Cu3 In2 Pd4 (C2/m, No. 12), (010) face, 4.0 Å film; GGA-PBEsol; surface energy: 1.50 J/m2
Ag1 Fe5 Ge2 (Pn-3m, No. 224), far pair; optB86b-vdW (remark: doubtful: it includes the strain energy of another functional's geometry); defect pairing energy (negative when pairing is favourable): 0.412 eV
La3 Pt1 Rh2 Sn3 (P-62m, No. 189), (10-10) face, 6.5 Å film; SevenNet-0 (machine-learned potential); surface energy: 0.87 J/m2
MgCu2SiS4 (Pmn21); mBEEF; computed largest energy gap near the Fermi level: 2.439 eV; computed energy of the lowest unoccupied state relative to the highest occupied state: 2.439 eV; vs experiment: band gap = 3.2 eV (powder, UV/Vis/NIR diffuse reflectance)
Ag2 As1 Se4 Sn1 (P1, No. 1), neutral vacancy on the Ag sublattice (V_Ag) (site 1 of 2), 32-atom cell, from the pure elements; N12 (remark: doubtful: it includes the strain energy of another functional's geometry); E_f: 0.05 eV
CoAlGe (P4/nmm); PET-OMat-S (machine-learned potential); volume: 14.3 Å3/atom
Co1 Fe3 (P4/nmm, No. 129); SevenNet-l3i5 (machine-learned potential) (remark: without LO-TO splitting); top zone-centre optical mode: 281 cm-1
L13 Pt3Cu, neutral Pt antisite on the Cu site (Pt_Cu), 32-atom cell; r²SCAN; density of states within about 0.4 eV of the Fermi energy: 0.953 states/eV per atom
CsCl-type KF, (110) face, 11.2 Å film; HLE17; ionization potential (IP): 7.09 eV; vs experiment: KF (Fm-3m): ionisation energy = 10.44 eV (photoelectric threshold)
Zr2TiN (P63/mmc), (10-10) surface, 11.0 Å film; r2SCAN+D3(BJ); surface energy: 2.50 J/m2
cubic ZnSe, Ru substitutional on Zn (Ru_Zn), 1 in 16; MACE-MPA-0 (machine-learned potential); energy of substitution: 3.10 eV
Ag2 Ge1 S3 (Cc, No. 9); HSE; E_form: -0.30 eV/atom; vs experiment: Ag2 Ge1 S3 (Cmc21): formation enthalpy = -198 kJ/mol (298 K, EMF)
Ni2B (Pnma); PET-OMat-S (machine-learned potential); E_form: -0.27 eV/atom; vs experiment: Ni2B (tetragonal, I4/mcm): formation enthalpy = -63.8 kJ/mol (298 K)
WGe2 (I4/mmm), (101) surface, 12.3 Å film; r2SCAN+SOC; work function φ: 4.92 eV
Mg1 Se1 Te1 Zn1 (R3m, No. 160), P substitutional on Se (P_Se), 1 in 16; HSE (remark: doubtful: it includes the strain energy of another functional's geometry); energy of substitution: 2.96 eV
Bi3 Se4 (R-3m, No. 166), P substitutional on Se (P_Se) (6-fold site), 1 in 16; rVV10; density of states within about 0.4 eV of the Fermi energy: 0.363 states/eV per atom
Mg1 O8 Rh3 Zn2 (R-3m, No. 166), neutral vacancy on the Rh sublattice (V_Rh), 28-atom cell, from the pure elements; optB88-vdW (remark: doubtful: it includes the strain energy of another functional's geometry); E_f: 3.26 eV
Mg3Ag2Ga4Al2 (P-3m1); BEEF-vdW; density of states within about 0.4 eV of the Fermi energy: 0.295 states/eV per atom
WTiC2 (Pmm2), neutral Ti-on-W antisite, 32-atom cell; HSE; density of states within about 0.4 eV of the Fermi energy: 0.468 states/eV per atom
C3 Si8 Sn3 (Cm, No. 8); LDA; density of states within about 0.4 eV of the Fermi energy: 0.188 states/eV per atom
Mo2 Ta1 W2 (R-3m, No. 166), (0001) face, 13.7 Å film; EAM (force field); surface energy: 2.67 J/m2
Co4 Ga2 Nb1 Ta1 (P4/mmm, No. 123); GGA-PBEsol; calculated density: 10.62 g/cm^3; average nearest-neighbor distance ⟨dNN⟩: 2.543 Å; average distance between Ta and its 8 nearest neighbours: 2.542 Å; average distance between Nb and its 8 nearest neighbours: 2.548 Å
Ca1 Cu1 O2 (Cmmm, No. 65); HSE; volume: 11.7 Å3/atom
Au1 Zn2 Zr1 (Fm-3m, No. 225), (110) face, 9.0 Å film; HSE; work function φ: 4.20 eV
Hf2 N3 Nb1 Zr1 (R3m, No. 160), (11-20) face, 6.3 Å film; r²SCAN; density of states within about 0.2 eV of the Fermi energy: 0.509 states/eV per atom
Hf2 Se3 (C2/c, No. 15), (010) face, 22.3 Å film; HSE; computed electronic band gap: 0.00 eV
CaWO4 (P2/c), (010) surface, 11.5 Å film; MGGAC; ionization potential (IP): 7.74 eV
Pd1 Pt1 Ti1 (Pnma, No. 62), neutral vacancy on the Pt sublattice (V_Pt), 24-atom cell; HISS; density of states within about 0.4 eV of the Fermi energy: 0.463 states/eV per atom
Cr5 Mg1 Se8 (I-4m2, No. 119); SOGGA; density of states within about 0.4 eV of the Fermi energy: 0.304 states/eV per atom; degree of spin polarisation around EF: 97.30 %; highest spin moment of any atom: 3.475 Bohr magnetons
Cu2 Hf1 Se3 (C2/m, No. 12), (110) face, 7.5 Å film; r²SCAN; conduction band minimum below the vacuum level: 4.08 eV
Sr2TcO4 (I4/mmm); GGA-PBEsol; volume: 13.4 Å3/atom
As2 Ga3 P1 (C2221, No. 20), (110) face, 15.9 Å film; r²SCAN; surface energy: 1.18 J/m2